{"formula": "triclinic C₁₇H₂₂O₅S", "sg": "P1, No. 1", "xc": "rVV10", "volume [Å³/atom]": 9, "measured": "volume 9.11 Å³/atom (100 K, diffraction)"}
{"formula": "rhombohedral HfSnPtSe₆", "sg": "R3, No. 146", "case": "at 2 GPa", "xc": "HSE06+D3", "volume [Å³/atom]": 23}
{"formula": "monoclinic PbGe₂Br₆", "sg": "C2/m, No. 12", "xc": "r2SCAN+rVV10", "median energy of the optical transitions [eV]": 5.372}
{"formula": "full-Heusler MnCo₂Sb", "xc": "OFR2", "net magnetic moment [μB/atom]": 1.5}
{"formula": "rhombohedral NiAg₂Cu₄", "sg": "R3m, No. 160", "case": "at 10 GPa", "xc": "PBEsol+DMFT", "calculated band gap [eV]": 0.0}
{"formula": "orthorhombic Mg₂PtSn", "sg": "Cmc2₁, No. 36", "xc": "DFT (r2SCAN)", "density of states within about 0.2 eV of the Fermi level [states/eV per atom]": 0.315}
{"formula": "orthorhombic CuAgAl₂Te₄", "sg": "Ama2, No. 40", "xc": "hybrid DFT (HSE06)", "calculated band gap [eV]": 0.3}
{"formula": "TiW2Cu", "sg": "P4mm", "xc": "PET-MAD-S 1.6 (machine-learned potential)", "shear modulus (Hill average) [GPa]": 86.09, "Young's modulus (Hill average) [GPa]": 223.5, "elastic constant C11 [GPa]": 286.6, "elastic constant C12 [GPa]": 145.4, "elastic constant C13 [GPa]": 131.6, "elastic constant C33 [GPa]": 272.0}
{"formula": "monoclinic W₃Se₄STe", "sg": "Cm, No. 8", "case": "at 4 GPa", "xc": "HSE06+D3(BJ)", "calculated band gap [eV]": 1.2}
{"formula": "trigonal Sn₃S₃Se₂Te", "sg": "P3m1, No. 156", "case": "+1.6% biaxial strain in the (0001) plane", "xc": "rev-vdW-DF2", "remark": "doubtful: the average over energy may be far from the value at the Fermi level itself, and can even change the other way", "density of states within about 0.2 eV of the Fermi level [states/eV per atom]": 0.178}
{"formula": "tetragonal MnFe₈Pt₃Pd₄", "sg": "P4mm, No. 99", "case": "on the lattice of MnFe8Co3Pd4", "xc": "HSE12s", "remark": "doubtful: it relaxed to a cell whose proportions differ from the given one's by over 8%", "net magnetic moment [μB/atom]": 2.2}
{"formula": "Mg4Pt3Hg", "sg": "P4/mmm", "xc": "PET-OMat-S (machine-learned potential)", "lowest optical phonon at the zone centre (negative if imaginary) [cm⁻¹]": 63.60}
{"formula": "trigonal RuIr₂Si₂", "sg": "P-3m1, No. 164", "xc": "hybrid DFT (HSE06)", "density of states within about 0.2 eV of the Fermi level [states/eV per atom]": 0.331, "shear modulus (Hill average) [GPa]": 115.5, "Young's modulus (Hill average) [GPa]": 302.5, "elastic constant C11 [GPa]": 434.4, "elastic constant C12 [GPa]": 192.8, "elastic constant C13 [GPa]": 207.0}
{"formula": "cubic SrCu", "sg": "Pm-3m, No. 221", "xc": "hybrid DFT (HSE06)", "formation energy [eV/atom]": 0.1}
{"formula": "orthorhombic Fe₂CoPt₂Ni₃", "sg": "Pmmm, No. 47", "xc": "EAM (force field)", "remark": "without LO-TO splitting", "highest zone-center phonon frequency [cm-1]": 279}
{"formula": "Sr2FeCuP2", "sg": "P-6m2", "xc": "DFT (LDA)", "remark": "not the ground state; doubtful: it includes the strain energy of another functional's geometry", "formation energy [eV/atom]": -0.7}
{"formula": "Co2Ni3Pt5Cu6", "sg": "P1", "case": "P1 order with 47% unlike pairs", "xc": "DFT (r2SCAN)", "volume [Å³/atom]": 13}
{"formula": "trigonal MgMoF₆", "sg": "P-31c, No. 163", "case": "-1.6% biaxial strain in the (0001) plane", "xc": "hybrid DFT (HSE06)", "calculated band gap [eV]": 2.2}
{"formula": "NiTaF6", "sg": "Fm-3m", "case": "on the lattice of PdTaF6", "xc": "DFT (r2SCAN)", "mean distance to the nearest neighbour [Å]": 1.986, "mean distance from the Ni site to its 6 nearest neighbours [Å]": 2.358}
{"formula": "rhombohedral CdHg₂Zn₂Se₅", "sg": "R3m, No. 160", "xc": "vdW-DF2", "volume [Å³/atom]": 30}
{"formula": "monoclinic Mg₅TaO₆", "sg": "C2/m, No. 12", "xc": "PET-OMat-S (machine-learned potential)", "volume [Å³/atom]": 10}
{"formula": "rhombohedral CsBiSe₂", "sg": "R3m, No. 160", "xc": "DFT-PBEsol", "lattice constant a [Å]": 4.284, "lattice constant c [Å]": 24.96, "density [g/cm³]": 6.277, "mean distance to the nearest neighbour [Å]": 3.098}
{"formula": "hexagonal HfSb", "sg": "P6₃/mmc, No. 194", "xc": "DFT (r2SCAN)", "volume [Å³/atom]": 24}
{"formula": "monoclinic Mn₃SeO₈", "sg": "P2, No. 3", "xc": "PBEsol+DMFT", "remark": "not the ground state", "largest lasting moment of a d shell in the paramagnet [μB]": 2.955, "largest instantaneous moment of a d shell [μB]": 3.151}
{"formula": "CsNaBr2", "sg": "P4/nmm", "case": "+0.75% biaxial strain in the (001) plane", "xc": "hybrid DFT (HSE06)", "volume [Å³/atom]": 40}
{"formula": "Ti3Br2Cl4", "sg": "P3m1", "xc": "BEEF-vdW", "formation energy [eV/atom]": -1.5}
{"formula": "Ag2BiSbS2Cl4", "sg": "Amm2", "xc": "r2SCAN+D3(BJ)", "onset of strong absorption (10 per μm) [eV]": 2.586, "reflectance at 589 nm [%]": 25.20, "refractive index at 589 nm": 3.013, "extinction coefficient at 589 nm": 0.095, "refractive index at 193 nm": 1.611, "extinction coefficient at 193 nm": 1.506}
{"formula": "tetragonal La₂Cu₂S₅", "sg": "P4₂/m, No. 84", "xc": "MACE-MPA-0 (machine-learned potential)", "elastic constant C44 [GPa]": 16.71, "Poisson's ratio (Hill average)": 0.364, "longitudinal speed of sound in a polycrystal [km/s]": 4.546, "transverse speed of sound in a polycrystal [km/s]": 2.100, "elastic Debye temperature [K]": 250.3}
{"formula": "CdSnO3", "sg": "R32", "case": "on the lattice of ZnSnO3", "xc": "DFT-PBEsol", "remark": "doubtful", "mean electronic relative permittivity": 4.625, "long-wavelength refractive index (mean over directions)": 2.151}
{"formula": "trigonal MoVTe₄", "sg": "P-3m1, No. 164", "case": "-2% biaxial strain in the (0001) plane", "xc": "r2SCAN+rVV10", "lattice constant a [Å]": 3.506, "lattice constant c [Å]": 28.48, "density [g/cm³]": 7.201, "mean distance to the nearest neighbour [Å]": 2.701, "shortest distance from Mo to its first shell of neighbours [Å]": 2.716, "longest distance from Mo to its first shell of neighbours [Å]": 2.716}
{"formula": "cubic KBaP", "sg": "F-43m, No. 216", "case": "-1.2% biaxial strain in the (110) plane", "xc": "DFT (r2SCAN)", "energy relative to the unstrained cell [meV/atom]": 1.649, "mean in-plane stress, positive in tension [GPa]": -0.539}
{"formula": "wurtzite ZnTe", "sg": "P6₃mc, No. 186", "case": "-1% uniaxial strain along [11-20]", "xc": "rMGGAC", "hole mass (harmonic mean over directions) [m_e]": 0.399, "measured": "unstrained ZnTe (F-43m): hole mass 0.65 m_e (298 K)"}